* SnCd3Se2Te2 (Pm), on the lattice of SnGe3Se2Te2: optB88-vdW density of states within about 0.2 eV of the Fermi energy 0.240 states/eV per atom
* SnGeO4 (P21/c), +1% biaxial strain in the (001) plane, other dimensions held: DFT-PBEsol average nearest-neighbour interatomic distance 1.927 angstrom, minimum distance from Ge to its nearest neighbors 1.882 angstrom, maximum distance from Ge to its first-shell neighbors 1.977 angstrom
* ordered Ge1.5Si1.5N4 (Pm, No. 6), +1.5% uniaxial deformation along [100]: DFT-r2SCAN computed lowest direct bandgap 3.881 eV
* LuAP (P63/mmc, No. 194), (10-10) in-plane biaxial strain of -1%: HSE06@PBE computed Eg 5.5 eV
* MnNiAs2 (P-3m1): DFT-r2SCAN (remark: not the ground state) net magnetic moment μ 0.7 μB per atom
* ordered Sn0.5Ge0.5Se (Pmc21, No. 26), -4.5% uniaxial deformation along [100]: r2SCAN+rVV10 lowest optical phonon frequency at Γ (imaginary shown as negative) 30.98 cm⁻¹
* GdFe2Ga9 (P6/mmm, No. 191): PBE+U maximum local spin moment 6.990 Bohr magnetons
* MoSSe, sheet, +1.2% biaxial strain in its plane: DFT-PBEsol (remark: without LO-TO splitting) maximum zone-center phonon frequency (no LO-TO splitting) 434 cm⁻¹
* Al2Cu (I4/mmm, No. 139), under 3 GPa pressure: DFT-PBEsol lowest optical phonon frequency at Γ (imaginary shown as negative) 175.5 cm⁻¹
* AuCu3O8 (Amm2, No. 38), under 2 GPa pressure: PBE+D3(BJ) unit cell dimension a 8.953 angstrom, lattice parameter b 2.905 angstrom, lattice parameter c 9.725 angstrom, crystallographic density Dx 6.770 g cm⁻³, average nearest-neighbour interatomic distance 1.918 angstrom, minimum distance from O to its nearest neighbors 1.879 angstrom
* Ti2MnFe (P4/mmm): vdW-DF-C09 (remark: doubtful: it includes the strain energy of another functional's geometry) E_f -0.4 eV atom⁻¹
* C15 YIr2 (Fd-3m), -1.5% biaxial strain in the (001) plane, other dimensions held: MACE-MPA-0 (machine-learned potential) lowest optical phonon frequency at Γ (imaginary shown as negative) 77.97 cm⁻¹
* Mn2ZnCuIn8 (P422, No. 89): DFT-PBE net magnetic moment μ 0.0 μB per atom
* gallium selenide, 2D form, in the GaS lattice: HSE06@PBE electron affinity χ 3.3 eV
* ZrW4N5 (I4/m, No. 87): optB88-vdW V/N 11 A^3/atom
* PbCdSSe (R3m, No. 160): LAK mh* (harmonic average over directions) 0.591 m_0
* CuMnZr2F11 (C2/m, No. 12): PBE+U net magnetic moment μ 0.3 μB per atom
* In2AlAs3 (P3m1, No. 156): DFT-PBE crystallographic density Dx 4.849 g cm⁻³, average nearest-neighbour interatomic distance 2.574 angstrom, unit cell dimension a 4.265 angstrom, lattice parameter c 10.47 angstrom, mean Al-site bond distance (CN = 4) 2.545 angstrom
* ScInGa2O6 (P3m1, No. 156): DFT-PBEsol lowest optical phonon frequency at Γ (imaginary shown as negative) 77.56 cm⁻¹, mean clamped-ion dielectric constant 4.659, directionally averaged long-wavelength refractive index 2.159
* CuO (P42/mmc): AM05 density of states within about 0.2 eV of the Fermi energy 0.556 states/eV per atom, average Fermi velocity 2.971 10⁵ m/s
* TiWCu2 (P4mm): rSCAN density of states within about 0.2 eV of the Fermi energy 1.082 states/eV per atom, average Fermi velocity 2.258 10⁵ m/s
* WMoS4 (P-6m2), +2.4% uniaxial strain along [11-20], other dimensions held: GW (G₀W₀@PBE) computed Eg 1.1 eV; vs observed: unstrained WMoS4 (alloy, P63/mmc): band gap 1.4 eV (photoluminescence at ambient conditions)
* cubic Rb3Bi (Fm-3m), +1.5% uniaxial strain along [111]: HSEsol computed Eg 0.4 eV
* Nb4CrN5 (R-3m): DFT (LDA) crystallographic density Dx 8.296 g cm⁻³, average nearest-neighbour interatomic distance 2.133 angstrom, unit cell dimension a 3.054 angstrom, lattice parameter c 36.71 angstrom, mean Cr-site bond distance (CN = 6) 2.048 angstrom